DFT results

chalcopyrite AgInTe2, under 0.5 GPa by HSE06 hybrid DFT -> lowest optical phonon at the zone centre (negative if imaginary) 31.01 cm⁻¹
AlSiP (P3m1, trigonal), uniaxial [0001] strain of -3% by PET-OMAD-S (machine-learned potential) -> volume 20.1 Å³ per atom
Cs2AgF5 (P4/mmm, tetragonal) by HSE06 hybrid DFT -> elastic constant C44 5.00 GPa, Poisson's ratio (Hill average) 0.301, longitudinal speed of sound in a polycrystal 2.515 km/s, transverse speed of sound in a polycrystal 1.341 km/s, elastic Debye temperature 156.0 K
B2 PdAl by DFT-LDA -> volume 13.8 Å³ per atom
4H-Ag (P63/mmc), +1.2% uniaxial strain along [11-20] by GFN1-xTB (tight binding) -> lowest optical phonon at the zone centre (negative if imaginary) 46.10 cm⁻¹
MoSeTe (P3m1, trigonal) by rVV10 -> volume 23.8 Å³ per atom
wurtzite InP (P63mc, hexagonal) by r2SCAN meta-GGA -> volume 25.7 Å³ per atom [measured: InP (F-43m): volume = 25.03 Å³/atom (diffraction)]
CrB-type ScSi, under 7.5 GPa by HSEsol (remark: without LO-TO splitting) -> top optical phonon 448 cm⁻¹
theta-Al2O3, uniaxial [100] strain of +0.8% by PET-OMAD-S (machine-learned potential) -> mean lattice thermal conductivity at 300 K 34.53 W/(m K), mean lattice thermal conductivity at 300 K with a single isotope of each element 34.59 W/(m K) [measured: unstrained Al2O3 (α, R-3c): thermal conductivity = 36 W/(m K) (298 K, dense)]
rock-salt TiC, uniaxial [111] strain of +2% by r2SCAN meta-GGA (remark: without LO-TO splitting) -> top optical phonon 515 cm⁻¹
orthorhombic WP, under biaxial strain of +4.5% in the (001) plane by r2SCAN meta-GGA -> lattice constant a 5.995 Å, lattice constant b 3.413 Å, lattice constant c 5.994 Å, density 11.63 g/cm³, mean distance to the nearest neighbour 2.474 Å, shortest distance from W to its first shell of neighbours 2.474 Å [measured: WP (MnP-type orthorhombic, Pnma): a = 5.722, b = 3.243, c = 6.211 Å (300 K, Pnma setting, powder X-ray diffraction, on the paper's own axes); unstrained WP (MnP-type, Pnma): density = 12.3 g/cm³]
PdSn2 (Fm-3m, cubic), uniaxial [001] strain of -3% by HSE06 hybrid DFT -> density of states within about 0.2 eV of the Fermi level 0.317 states/eV per atom, mean Fermi velocity 11.37 10⁵ m/s, uniaxial stress, positive in tension -1.916 GPa